Calculated properties

Crystal	Space group	Case	Functional	Remark	Result	measured
L11 CoPt	R-3m	compare: mixture	RPBE	-	volume V from the Hammer–Hansen–Nørskov functional (RPBE) 13.94 Å³/atom; RPBE formation energy -0.047 eV/atom; maximum local magnetic moment (RPBE) 1.98 μ_B	CoPt (P4/mmm): volume 13.34 Å³/atom (diffraction), formation enthalpy -25 kJ/mol (thermochemical compilation)
orthorhombic B6 Dy2 Ni3	Cmmm	compare: mixture	RPBE	4f levels left out	volume V from the Hammer–Hansen–Nørskov functional (RPBE) 10.80 Å³/atom; RPBE formation energy -0.550 eV/atom	-